First-principles data

NbW$_3$Ti$_2$C$_6$ (niobium tungsten titanium carbide) [C2/m], (010)-oriented surface, d$_{slab}$ = 9.2 Å by PBE → work function Φ 4.3 eV
intermetallic Fe$_3$Ni$_2$ [I4/mmm] by EAM (force field) → cell volume per atom 11 Å³ per atom
wurtzite AlN [P63mc], (10-10) surface, 13.5 Å film by revTPSS → CBM depth below vacuum 2.7 eV [experimental value: AlN (P63mc): electron affinity = 1.9 eV]
MoReS4 [Pm] by r2SCAN+D3(BJ)-ATM → cell volume per atom 18 Å³ per atom
ordered Ga$_{0.75}$Al$_{0.25}$As [P-42m], iron-on-gallium substitution (Fe$_\text{Ga}$) (site 2 of 2), doped at 1 in 12, biaxially strained by -1.2% in the (001) plane by WC → substitutional energy 1.9 eV
Ta2NbN3 [R32], neutral N vacancy, 24-atom cell, from the pure elements by MACE-MPA-0 (machine-learned potential) → E$_f$ 3.5 eV
ordered Sc$_{0.5}$In$_{0.25}$Al$_{0.25}$N [P3m1], (11-20)-oriented surface, d$_{slab}$ = 5.2 Å by PBE → CBM depth below vacuum 3.2 eV
MgZn$_2$O$_3$ (magnesium zinc oxide) [P3m1], nitrogen-on-oxygen substitution (N$_\text{O}$) (next to 3 Mg and 1 Zn), x_N = 8.33% by PBEsol → total spin magnetic moment of the cell 1.001 μ_B, largest single-site spin moment (m$_{max}$) 0.237 μ_B
diamond cubic Si [Fd-3m], P substituting for Si, 1 in 32 by PBE → substitutional energy 0.2 eV
cadmium(II) selenide (CdSe) [Fm-3m], (001)-oriented surface, d$_{slab}$ = 17.0 Å by AM05 → work function Φ 4.9 eV
hexagonal zinc telluride [P6$_3$mc], (11-20)-oriented surface, d$_{slab}$ = 6.5 Å by HSE06@PBE → calculated lowest direct band-gap energy E$_{dir}$ 2.923 eV [experimental value: ZnTe (P63mc): optical gap = 3.13 eV (nanostructure, 1.5 nm, (11-20) face, UV-Vis absorption)]
intermetallic TiAl$_2$, (001)-oriented slab, ≈12 Å thick, Al → Ge substitution at the outermost Al sites by PW91 → calculated energy gap 0.0 eV